Formula; Symmetry; System; Method; Remark; Result; experiment
ordered ZnS0.5Se0.5; R3m; -; PBEsol; -; volume 20.7 Å³/atom; -
BSb; -; sheet; HSE06@PBE; -; ionization energy 4.61 eV; -
indium monotelluride; P6_3/mmc; -; RPBE; -; "density of states within about 0.2 eV of the Fermi level 0.319 states/eV per atom; mean Fermi velocity 8.249 10⁵ m/s"; -
In2PSb; R3m; on the lattice of In2AsSb; PBE+D4; -; calculated band gap 0.00 eV; -
Mn2SbBi; Amm2; -; PBE; -; "lattice constant a 4.150 Å; lattice constant b 3.816 Å; lattice constant c 10.34 Å"; -
ordered Mg0.75Zn0.25O; Pmmm; uniaxial strain ε = -1% along [100]; rigid-ion Morse (force field); -; "energy relative to the unstrained cell 0.792 meV/atom; uniaxial stress, positive in tension -2.716 GPa"; -
hexagonal close-packed niobium; -; -; r²SCAN; doubtful; mean Fermi velocity 4.797 10⁵ m/s; -
In5BN6; P31m; -; r2SCAN+D3(BJ)-ATM; -; mean electron effective mass 0.07 m_e; -
Ge2Al2S5; -; two-dimensional structure; r²SCAN; -; electron affinity 5.37 eV; -
PbSi5 (lead silicide); C2/m; -; PBEsol; -; calculated band gap 0.00 eV; -
LiGaCl4; C2/m; +3% uniaxial strain along [010]; LDA; -; volume 19.7 Å³/atom; -
CdTiO3; R32; -; PBEsol; -; calculated smallest direct gap 2.062 eV; CdTiO3 (Pnma): band gap = 2.8 eV (powder, diffuse reflectance)
iron monophosphide; F-43m; -; LDA; -; "density 4.998 g/cm³; mean distance to the nearest neighbour 2.108 Å; lattice constant a 4.868 Å; mean distance from the P site to its 4 nearest neighbours 2.108 Å"; FeP (Pnma): density = 6.187 g/cm³ (X-ray)
CuInSn2O6 (copper indium tin oxide); Pmm2; -; r²SCAN; -; net magnetic moment 0.02 μB/atom; -
Zr3S5Se; -; two-dimensional structure; PBEsol; -; ionization energy 6.09 eV; -
ordered PbTi0.5Zr0.5O3; P4/mmm; -; WC; -; volume 13.3 Å³/atom; -
insoluble anhydrite (calcium sulfate); -; (100) in-plane biaxial strain of -0.5%; PBEsol; -; "lowest optical phonon at the zone centre (negative if imaginary) 55.56 cm⁻¹; mean electronic relative permittivity 2.752; long-wavelength refractive index (mean over directions) 1.659"; "unstrained CaSO4 (Cmcm): refractive index = 1.576 (at 589 nm); unstrained CaSO4 (anhydrite, Cmcm): electronic permittivity = 2.5 (polycrystal, at optical frequencies)"
CsHgSb (cesium mercury antimonide); P6_3/mmc; -; r²SCAN; without LO-TO splitting; highest zone-center phonon frequency 117 cm-1; -
tungsten phosphide; F-43m; -; PW91; -; "density of states within about 0.2 eV of the Fermi level 1.468 states/eV per atom; mean Fermi velocity 3.242 10⁵ m/s; energy relative to the WC type structure 964.7 meV/atom"; -
intermetallic Na2AgSn; P6_3/mmc; -; MACE-MPA-0 (machine-learned potential); -; "elastic constant C44 11.95 GPa; Poisson's ratio (Hill average) 0.318; longitudinal speed of sound in a polycrystal 3.215 km/s; transverse speed of sound in a polycrystal 1.661 km/s; elastic Debye temperature 186.1 K"; -
ordered K0.5Li0.5NbO3; R32; -; PBEsol; -; mean electron effective mass 0.48 m_e; -
ordered In0.5Ga0.5N; Cm; uniaxial strain ε = +0.8% along [100]; GLLB-SC; -; calculated band gap 1.00 eV; In0.5Ga0.5N (alloy, wurtzite, P63mc): band gap = 1.75 eV (film, 295 K, optical absorption)
Cu2GaAlSe4; I-4; -; rSCAN; -; calculated smallest direct gap 0.762 eV; -
Mg2MnSe3; C2/m; +2% biaxial strain in the (100) plane; PET-OMat-S (machine-learned potential); -; volume 21.3 Å³/atom; -